Calculated properties

HISS predicts that Y2RuCo3 intermetallic (R-3m) has a total magnetic moment per atom of 0.81 μ_B/atom.
r2SCAN+D3(BJ) predicts that LuHOSe (P21/m) has a low-frequency dielectric constant of 12.5.
GGA-PBEsol gives Sc2In2AlN5 (R-3m) a mean atomic volume of 11.1 A^3/atom.
BEEF-vdW gives LaCu2Zn2 (I4/mmm) a B0 of 68 GPa.
HISS+SOC predicts that Ba2Rh (P-3m1) (on the lattice of Ba2Au) (remark: without LO-TO splitting) has an ω_max(Γ) of 93 cm-1.
optB88-vdW predicts that HfRh2Al (Fm-3m) has an E_f of -1.03 eV/atom.
r2SCAN+D3(BJ)-ATM predicts that BaSbAsBi (Cm) has a formation energy referenced to the C2/m phases of BaAs2Bi and BaSb2Bi of 6.840 meV/atom.
r²SCAN predicts that magnesium orthovanadate (Cmce) ((100) biaxial strain, ε = +1.5%) has an E_strained − E_unstrained of 3.889 meV/atom and an average in-plane stress (tensile positive) of 3.732 GPa.
PET-OMat-S (machine-learned potential) predicts that CaCo3SnGe (P-6m2) has a lowest q = 0 optical phonon frequency ν_opt (minus sign if imaginary) of 41.34 cm-1.
HSE gives Zr4W intermetallic (P-1) a mean atomic volume of 21.8 A^3/atom.
SCAN+rVV10 gives Si3Ge2Sn (P3m1) (-2.4% axial strain along [0001] at fixed cross-section) an E_strained − E_unstrained of 7.326 meV/atom and a tension-positive uniaxial stress of -4.384 GPa.
B1WC predicts that Bi2O2Se (I4/mmm) (-3% biaxial strain in the (110) plane) has a computed energy band gap of 1.11 eV.
r²SCAN gives PdAuPtSn2 intermetallic (P3m1) (fixed PdAuNiSn2 cell) a density of states within about 0.2 eV of the Fermi energy of 0.360 states/eV per atom.
r2SCAN+D3(BJ)-ATM predicts that Pd2AgZn intermetallic (P4/mmm) (remark: doubtful) has a mean Fermi speed of 10.28 10⁵ m/s.
WC predicts that Sr2PdCu intermetallic (R3m) has a lowest q = 0 optical phonon frequency ν_opt (minus sign if imaginary) of 74.71 cm-1.
HSE predicts that CuInAg (P21/m) has a density of states within about 0.2 eV of the Fermi energy of 0.214 states/eV per atom.
PET-MAD-S 1.6 (machine-learned potential) predicts that zinc-blende ZnSe (F-43m) (+2% biaxial strain in the (110) plane) has an orientation-averaged phonon thermal conductivity at 300 K of 18.77 W/mK and a lattice thermal conductivity (κxx + κyy + κzz)/3 at 300 K with one isotope per element of 20.13 W/mK. In the lab, unstrained ZnSe (sphalerite, F-43m) shows a thermal conductivity of 19 W/(m K).
LDA gives AgCuAl2 intermetallic (P63mc) a mean atomic volume of 14.7 A^3/atom.
r²SCAN gives Co3Ag3O4 (R-3m) (remark: not the ground state) a density of 6.249 g cm⁻³, a mean NN distance of 1.932 Å, an a of 5.959 Å, a lattice parameter c of 14.63 Å and a mean distance d_avg of the 2 nearest atoms from the Co site of 1.818 Å.
HSE predicts that NbRh5 intermetallic (Cmmm) has a mean atomic volume of 14.0 A^3/atom.
PBEsol+DMFT gives CoWMo6 (C2/m) (remark: not the ground state) a highest long-lived on-site d-electron moment in the paramagnetic (PM) phase of 0.972 μ_B, a max. instantaneous d moment of 1.751 μ_B and a QP mass enhancement of 1.772.
TM predicts that Ba2ScSnO6 (Fm-3m) has a mean atomic volume of 14.5 A^3/atom.
GGA-PBEsol gives the lanthanum yttrium oxide LaYO4 (P1) ((010) biaxial strain, ε = +3%) an E_strained − E_unstrained of 13.57 meV/atom and an average in-plane stress (tensile positive) of 4.972 GPa.
r²SCAN gives the indium gallium antimonide InGa5Sb6 (R3) ((0001) biaxial strain, ε = +1%) an a of 7.645 Å, a lattice parameter c of 21.55 Å, a density of 5.453 g cm⁻³, a mean NN distance of 2.681 Å, a minimum first-shell coordination distance d_min of In of 2.809 Å and a longest In bond length in the first coordination shell of 2.819 Å.
GGA-PBEsol predicts that TiRh2 intermetallic (Cmmm) has a mean atomic volume of 14.0 A^3/atom.
PET-MAD-S 1.6 (machine-learned potential) predicts that LaPd intermetallic (Cmcm) has an E_f of -0.87 eV/atom. Experiment gives it a formation enthalpy of -150 kJ/mol (298 K, high temperature calorimetry).
r²SCAN predicts that MgYAuGa intermetallic (F-43m) (uniaxial [110] strain of -1%) has an E_strained − E_unstrained of 0.603 meV/atom and a tension-positive uniaxial stress of -0.892 GPa.
DD-r2SCANH predicts that wolframite-type MgWO4 (P2/c) (-0.8% biaxial strain in the (001) plane) has a computed energy band gap of 5.85 eV. In experiments on MgWO4 (P2/c), the optical gap is 4.17 eV (at an unstated temperature, by ultraviolet–visible spectroscopy, on a sample made by solid-state reaction).
HSE12s gives SnGe2 (Pnnm) a computed energy band gap of 0.00 eV.
HSE06+D3(BJ) predicts that TaMo3S4Se2Te2 (P3m1) has a mean atomic volume of 19.0 A^3/atom.
rVV10 gives the platinum nickel sulfide PtNiS4 (P2/m) (remark: without LO-TO splitting) an ω_max(Γ) of 334 cm-1.
GGA-PBEsol gives In2AlGaB2N6 (P1) (pressurized to 3 GPa) a mean atomic volume of 10.9 A^3/atom.